DFT results

SrO2 (C2/c), -1.5% biaxial strain in the (001) plane | HSE06 | computed electronic band gap 4.99 eV
SrMgAgBi (F-43m) | GGA-PBEsol (remark: doubtful) | near-Fermi-level density of states (DOS, window half-width ≈ 0.2 eV) 0.127 states/eV per atom
Ba3AlO4F (I4/mcm) | HSE06 | lattice constant a 7.220 Å | unit-cell edge length c 11.52 Å | crystal density 5.775 g/cm³ | avg. NN distance rNN 2.198 Å
rhombohedral Hg5SSeTe3 (R3m), ε = +2% along [0001], all other strain components zero | SevenNet-l3i5 (machine-learned potential) (remark: without LO-TO splitting) | highest optical phonon frequency at Γ 215 cm⁻¹
rhombohedral As4HgIn4S (R3m) | optB88-vdW | V/N 29.6 A^3/atom
triclinic MgSSeZn (P1), (001) biaxial strain, ε∥ = +2.4%, ε⊥ = 0 | r²SCAN | low-frequency dielectric constant 9.6
tetragonal AgI4In (I-4), at 3 gigapascals | PET-MAD-S 1.6 (machine-learned potential) | V/N 35.3 A^3/atom
orthorhombic Al5As2P2Sb (Imm2) | GGA-PBEsol | computed smallest direct gap 0.518 eV
tetragonal AsBaPt2 (I-42d), at 0.5 gigapascals | LDA (remark: doubtful) | near-Fermi-level density of states (DOS, window half-width ≈ 0.2 eV) 0.320 states/eV per atom
hexagonal Al2Cu4HfSr (P-6m2) | r²SCAN | crystal density 6.740 g/cm³ | avg. NN distance rNN 2.596 Å | lattice constant a 4.260 Å | unit-cell edge length c 9.003 Å | average of the 8 shortest interatomic distances from the Sr site 3.143 Å
h-GaTe | evGW0@r2SCAN | computed electronic band gap 1.39 eV [observed: GaTe (P63/mmc): smallest direct gap = 1.45 eV (film, optical transmission)]
cubic GaNiTa (F-43m), (001)-plane biaxial strain: -2% | HSE06 (remark: without LO-TO splitting) | highest optical phonon frequency at Γ 288 cm⁻¹
tetragonal BiLuO2Y (I4mm) | GGA-PBEsol | near-Fermi-level density of states (DOS, window half-width ≈ 0.2 eV) 0.116 states/eV per atom | Hill shear modulus 38.77 GPa | Hill Young's modulus EH 99.68 GPa | elastic stiffness coefficient c11 155.6 GPa | elastic stiffness coefficient c12 67.38 GPa | elastic stiffness coefficient c13 36.48 GPa
γ-GeMg2O4, uniaxial strain ∥ [001]: +1.5% | HSE06 | V/N 10.1 A^3/atom [observed: unstrained GeMg2O4 (Fd-3m): volume = 10.01 Å³/atom (diffraction)]
tetragonal LuO4Sb (I4_1/a) | HSE06 | computed electronic band gap 4.32 eV
monoclinic Mg4N6NbP (Cm) | GGA-PBEsol | V/N 12.0 A^3/atom